Pd2B (space group Pnnm) was studied in DFT-LDA, where its N(E) within ~0.2 eV of EF equals 0.277 states/eV per atom.

VMoSi (space group Ima2) (keeping the TiMoSi lattice) was studied in r2SCAN meta-GGA, where its λ equals 0.782 and its 300 K electron mean free path equals 1.853 nm.

Within r²SCAN+D3(BJ), ZnN6 (space group P21/c) is found to have a lowest optical phonon frequency at Γ (imaginary shown as negative) of 32.93 1/cm.

Within r2SCAN meta-GGA, Cs2K2Cd4AsP3 (space group Cm) (under an applied pressure of 2 GPa) is found to have a calculated band gap Eg of 0.74 eV.

Zr3Ti3Ge2As (space group P-62m) (+2% (0001) biaxial strain, out-of-plane dimension fixed) was studied in DFT (PBEsol) (remark: without LO-TO splitting), where its highest phonon wavenumber at q = 0 (without LO–TO splitting) equals 295 1/cm.

RbN3 (space group R-3m) was studied in mBEEF, where its cell volume per atom equals 23.7 Å³/atom.

SOCl2 (space group P21/m) was studied in rVV10, where its E_f equals -0.74 eV atom⁻¹.

Within HSE06 hybrid DFT, HfO2 (space group Pca21) is found to have a calculated minimum direct energy gap of 6.332 eV. Experiment gives HfO2 (monoclinic, P21/c) a smallest direct gap of 5.61 eV (powder, 300 K, diffuse reflectance).